At the DFT-PBE level, TaNbSe8 [P422] (-2.25% biaxial strain in the (001) plane) shows a lattice parameter along the a axis of 5.853 Å, a c of 6.507 Å, a crystallographic density Dx of 6.747 g/cm^3, a mean nearest-neighbour (NN) spacing of 2.563 Å, a shortest Ta–neighbor distance in the first coordination shell of 2.678 Å and a maximum first-shell bond length around tantalum of 2.678 Å.
At the DFT-r2SCAN level, Li₂BiSbO₆ [P4/m, No. 83] shows a reciprocal of the direction-averaged inverse hole effective mass of 1.588 m0.
According to DFT-r2SCAN, TiNbMoSi₆ [P2, No. 3] has a lattice parameter along the a axis of 4.709 Å, a b of 6.504 Å, a c of 4.718 Å, a crystallographic density Dx of 5.364 g/cm^3, a mean nearest-neighbour (NN) spacing of 2.534 Å and a conventional unit cell angle β of 119.7 deg.
According to CHGNet 0.3.0 (machine-learned potential), ScMg₂Se₃F [P6̄m2, No. 187] has a V/N of 19.0 Å³ per atom.
According to r²SCAN+D4, zinc-blende magnesia has a V/N of 11.8 Å³ per atom. In experiments on MgO (Fm-3m), the volume is 9.34 Å³/atom (diffraction).
At the PBEsol+U level, cubic cuprous nitride shows a V/N of 13.7 Å³ per atom. As measured, it has a volume of 13.87 Å³/atom (diffraction).
According to DFT-PBEsol, rhombohedral KNbO3 [R3m] (-1% uniaxial strain along [11-20]) (remark: doubtful) has a reciprocal of the direction-averaged inverse hole effective mass of 1.496 m0.
According to DFT (LDA), Mo2S3Te [Imm2] (remark: doubtful: the gap is so narrow that the bands may be inverted) has a reciprocal of the direction-averaged inverse hole effective mass of 2.127 m0.
At the PBE+U level, LiFeSnO₄ [Imma, No. 74] shows a formation energy per atom of -2.02 eV per atom.
According to DFT-r2SCAN, Ta₃VO₁₀ [Amm2, No. 38] (remark: doubtful) has a CBM effective mass of 1.53 m0.
At the GFN1-xTB (tight binding) level, GeSi₅N₈ [I4̄, No. 82] (biaxial ε∥ = +1%, (001) plane) shows a strain energy of 1.953 meV per atom and an average of the two in-plane principal stresses (tension taken as positive) of 2.943 GPa.
According to PBE+D3(BJ), Nb3MoS8 [Cm] (+2.4% biaxial strain in the (100) plane) has a V/N of 18.8 Å³ per atom.
According to DFT-PBE, CaF2-type cobalt disilicide (+3% uniaxial strain parallel to [110]) has a lowest zone-centre optic mode frequency (negative when imaginary) of 297.2 cm⁻¹.
At the DFT-PBEsol level, Li₅SbO₅ [C2/m, No. 12] (-3% uniaxial strain parallel to [001]) shows a static dielectric constant κ of 10.8.
According to HSEsol, KCd₄P₃ [R3̄m, No. 166] (biaxial ε∥ = -1.5%, (0001) plane) has a calculated lowest direct band-gap energy E_dir of 0.653 eV.
At the DFT-PBE level, LaCeNiO₄ [I4mm, No. 107] (biaxial ε∥ = +3%, (001) plane) shows a lattice parameter along the a axis of 3.859 Å, a c of 12.76 Å, a crystallographic density Dx of 7.023 g/cm^3, a mean nearest-neighbour (NN) spacing of 2.094 Å, a shortest O–neighbor distance in the first coordination shell of 1.930 Å and a maximum first-shell bond length around oxygen of 2.291 Å.
According to SCAN, W4GeSi7 [Amm2] (at 8 GPa) has a calculated energy band gap of 0.00 eV.
According to r²SCAN+rVV10, HfGeSiO₆ [P2, No. 3] (remark: doubtful) has a reciprocal of the direction-averaged inverse hole effective mass of 2.565 m0.
According to DFT (LDA), Na2PtC2 [P-3m1] has a calculated energy band gap of 0.23 eV.
At the DFT-PBEsol level, GeSi₃O₈ [Immm, No. 71] (biaxial ε∥ = -0.75%, (001) plane) shows a strain energy of 2.587 meV per atom and an average of the two in-plane principal stresses (tension taken as positive) of -6.204 GPa.
According to rSCAN, Ti₂PdNiSi₄ [Pm, No. 6] (remark: doubtful) has a density of states N(E) averaged over approximately EF ± 0.2 eV of 0.280 states/eV per atom.
At the DFT-r2SCAN level, Al₃AsSb₂ [Imm2, No. 44] shows a V/N of 27.2 Å³ per atom.
According to DFT-r2SCAN, HfZrN [Cmmm, No. 65] has a lattice parameter along the a axis of 7.527 Å, a b of 7.666 Å, a c of 3.276 Å, a crystallographic density Dx of 9.970 g/cm^3, a mean nearest-neighbour (NN) spacing of 2.243 Å and a shortest N–neighbor distance in the first coordination shell of 2.228 Å.
According to DFT-PBEsol, CdSn₃O₄ [P3m1, No. 156] has a CBM effective mass of 0.41 m0.
At the DFT-PBE level, Ni₃Cu₃Sn₂ [R3̄m, No. 166] (P = 5 GPa) shows a lattice parameter along the a axis of 4.204 Å, a c of 20.84 Å, a crystallographic density Dx of 9.431 g/cm^3, a mean nearest-neighbour (NN) spacing of 2.564 Å, a shortest Sn–neighbor distance in the first coordination shell of 2.558 Å and a maximum first-shell bond length around tin of 3.016 Å.
According to DFT-PBEsol, Pd₂Au [Immm, No. 71] (shear strain of +6.75% between the [100] and [010] directions) has a density of states N(E) averaged over approximately EF ± 0.2 eV of 1.304 states/eV per atom, a strain energy of 17.34 meV per atom and a shear component of the stress tensor of 5.388 GPa.
At the PBE+D3(BJ) level, MgZnCl₄ [C2/m, No. 12] (biaxial ε∥ = +0.8%, (100) plane) (remark: without LO-TO splitting) shows a highest-frequency Γ mode without LO–TO splitting of 318 cm⁻¹.
According to PET-OMat-S (machine-learned potential), NiCoSi₂ [P4/mmm, No. 123] has a formation energy per atom of -0.35 eV per atom.
According to LCBOP (force field), a sheet of C (-1% uniaxial strain in its plane, at right angles to a shortest lattice vector) has a lowest zone-centre optic mode frequency (negative when imaginary) of 817.5 cm⁻¹.
At the HSE06@PBE level, AlB₅N₃Sb₃ [C2, No. 5] shows a calculated energy band gap of 0.96 eV.
At the DFT-PBEsol level, Fe₆GaSn [P4/mmm, No. 123] (P = 15 GPa) shows a V/N of 11.6 Å³ per atom.
At the DFT-PBEsol level, trirutile lithium hexafluorotitanate shows a lattice parameter along the a axis of 4.642 Å, a c of 8.921 Å, a crystallographic density Dx of 3.037 g/cm^3, a mean nearest-neighbour (NN) spacing of 1.904 Å, a shortest Ti–neighbor distance in the first coordination shell of 1.871 Å and a maximum first-shell bond length around titanium of 1.879 Å. Experiment gives it a = 4.63 Å (trirutile).